{"formula": "CrZrTaC3", "sg": "Imm2", "xc": "DFT-PBEsol", "volume [Å³ per atom]": 10.8}
{"formula": "ordered Mg0.2Cd0.8S0.6Se0.4", "sg": "R3m", "xc": "HSE12", "effective mass of electrons [m_e]": 0.17}
{"formula": "AgZn2GaO4", "sg": "Ama2", "xc": "DFT-PBEsol", "remark": "doubtful: it relaxed to a cell whose proportions differ from the given one's by over 8%", "E_form [eV/atom]": -1.28}
{"formula": "NbW4Mo5", "sg": "P4/mmm", "xc": "GAM", "calculated band gap E_g [eV]": 0.00}
{"formula": "WTiS4", "sg": "Cm", "xc": "r2SCAN+D3(BJ)", "mean bond length between the Ti site and its 6 nearest neighbours [Å]": 2.431}
{"formula": "MgBeZn3Se5", "sg": "Imm2", "xc": "PET-MAD-S 1.6 (machine-learned potential)", "frequency of the lowest Γ-point optical mode (negative values denote imaginary frequencies) [cm^-1]": 51.02}
{"formula": "HfSn4Se10", "sg": "P-3m1", "xc": "rev-vdW-DF2", "direction-averaged hole mass m_h (harmonic mean) [m_e]": 0.589}
{"formula": "Mg2SbN3", "sg": "C2/c", "xc": "SevenNet-l3i5 (machine-learned potential)", "volume [Å³ per atom]": 13.2}
{"formula": "USSe", "sg": "Pnma", "case": "+1.5% uniaxial strain along [100], other dimensions held", "xc": "rVV10", "DOS within ~0.4 eV of E_F [states/eV per atom]": 1.399, "spin polarisation near the Fermi level [%]": 97.04, "largest local spin magnetic moment μ_spin [Bohr magnetons]": 1.927}
{"formula": "Hf3N4 (hafnium(IV) nitride)", "sg": "Pnma", "xc": "MACE-MPA-0 (machine-learned potential)", "volume [Å³ per atom]": 12.1, "experiment": "Hf3N4 (I-43d): volume = 10.75 Å³/atom (diffraction)"}
{"formula": "ordered In0.5Ga0.5P", "sg": "R3m", "case": "R3m order with 25% unlike pairs", "xc": "DFT-r2SCAN", "volume [Å³ per atom]": 22.9}
{"formula": "BaAg2", "sg": "Cmmm", "xc": "r2SCAN+rVV10", "volume [Å³ per atom]": 28.9, "experiment": "BaAg2 (Imma): volume = 28.16 Å³/atom (diffraction)"}
{"formula": "Ir8AgAu", "sg": "P2/m", "xc": "vdW-DF3-opt1", "DOS within ~0.2 eV of E_F [states/eV per atom]": 0.934}
{"formula": "BaNiS3", "sg": "P63/mmc", "case": "on the lattice of BaPdS3", "xc": "DFT-HSE06", "calculated minimum vertical band gap [eV]": 0.878}
{"formula": "CoCu3Al6", "sg": "P3m1", "xc": "PET-OMat-S (machine-learned potential)", "elastic stiffness constant C44 [GPa]": 63.73, "Poisson's ratio ν_H in the Hill approximation": 0.248, "longitudinal wave velocity of the polycrystalline aggregate [km/s]": 6.543, "aggregate shear-wave velocity V_S [km/s]": 3.785, "θ_D^el [K]": 513.0}
{"formula": "Ba2GaNbO6", "sg": "P4/mmm", "case": "-0.8% uniaxial strain along [100]", "xc": "GW (G0W0 from PBEsol)", "calculated band gap E_g [eV]": 2.33}
{"formula": "CB4Cl6O", "sg": "R3m", "case": "at 4 GPa", "xc": "HSE06+D3", "calculated band gap E_g [eV]": 5.19}
{"formula": "ordered LiLuPdSi0.5Ge0.5", "sg": "R3m", "xc": "SCAN0", "calculated minimum vertical band gap [eV]": 1.934}
{"formula": "Hf2CAs", "sg": "P63/mmc", "xc": "v2-sregTM", "DOS within ~0.2 eV of E_F [states/eV per atom]": 0.462}
{"formula": "Ir3Rh3Pt2Al8", "sg": "Fmm2", "case": "Fmm2 order with 43% unlike pairs", "xc": "r2SCAN+SOC", "remark": "doubtful: it includes the strain energy of another functional's geometry", "E_form [eV/atom]": -1.04}
{"formula": "ilmenite-type LiNbO3", "sg": "R-3", "case": "+2.25% uniaxial strain along [1-100]", "xc": "DFT-HSE06", "lattice parameter c [Å]": 14.27, "mass per unit volume [g/cm^3]": 4.372, "average nearest-neighbor distance ⟨d_NN⟩ [Å]": 1.922, "shortest bond length from Nb to its first coordination sphere [Å]": 1.868, "first-shell Nb bond distance (max.) [Å]": 2.136, "mean lateral strain ε_lat [%]": -0.609, "experiment": "unstrained LiNbO3 (R-3): a = 5.212, c = 14.356 Å (powder, Powder X-ray Rietveld refinement); unstrained LiNbO3 (R3c): density = 4.65 g/cm³ (congruent composition)"}
{"formula": "Ru2Mn", "sg": "P-3m1", "xc": "MACE-MPA-0 (machine-learned potential)", "remark": "not the ground state", "elastic stiffness constant C11 [GPa]": 412.3, "elastic stiffness constant C12 [GPa]": 219.7, "elastic stiffness constant C13 [GPa]": 135.9, "elastic stiffness constant C33 [GPa]": 480.2, "elastic stiffness constant C44 [GPa]": 44.82}
{"formula": "NpSO5", "case": "ultrathin sheet, +2.4% biaxial strain in its plane", "xc": "N12", "largest local spin magnetic moment μ_spin [Bohr magnetons]": 1.115}
{"formula": "PbHg2SeTe2", "sg": "I4/mmm", "xc": "DFT-r2SCAN", "E_form [eV/atom]": -0.23}
{"formula": "Pb2BiNbO6", "sg": "C2/m", "xc": "SevenNet-0 (machine-learned potential)", "arithmetic mean of the Voigt and Reuss shear moduli [GPa]": 35.52, "modulus of elasticity (Hill average) [GPa]": 96.69, "Poisson's ratio ν_H in the Hill approximation": 0.361, "longitudinal wave velocity of the polycrystalline aggregate [km/s]": 4.344, "aggregate shear-wave velocity V_S [km/s]": 2.027, "θ_D^el [K]": 271.9}
{"formula": "Mn4CuAgGa2", "sg": "Pm", "case": "on the lattice of V4CuAgGa2", "xc": "DFT-PBEsol", "remark": "doubtful", "net spin moment [μ_B/atom]": 0.44}
{"formula": "HfW2O8", "sg": "P-3m1", "case": "+1% biaxial strain in the (0001) plane", "xc": "LMBJ", "calculated minimum vertical band gap [eV]": 4.980}
{"formula": "TiNb2", "sg": "Cmcm", "case": "+2% biaxial strain in the (100) plane", "xc": "DFT-r2SCAN", "calculated band gap E_g [eV]": 0.00}
{"formula": "Zr3Fe2Cu", "sg": "Cmmm", "case": "+2% biaxial strain in the (001) plane", "xc": "DFT-r2SCAN", "volume [Å³ per atom]": 16.6}
{"formula": "Al6Se5S", "sg": "P3m1", "case": "at 1 GPa", "xc": "r2SCAN+D3(BJ)", "direction-averaged hole mass m_h (harmonic mean) [m_e]": 0.468}
{"formula": "Co9ZnGa2", "sg": "P4/mmm", "case": "-4.5% biaxial strain in the (001) plane", "xc": "DFT-PBEsol", "DOS within ~0.4 eV of E_F [states/eV per atom]": 1.414, "spin polarisation near the Fermi level [%]": -67.90, "largest local spin magnetic moment μ_spin [Bohr magnetons]": 1.538, "average in-plane stress (tensile positive) [GPa]": -9.291}
{"formula": "ScNi4Li", "sg": "F-43m", "xc": "RPA@r2SCAN", "remark": "doubtful: it includes the strain energy of another functional's geometry", "E_form [eV/atom]": -0.29}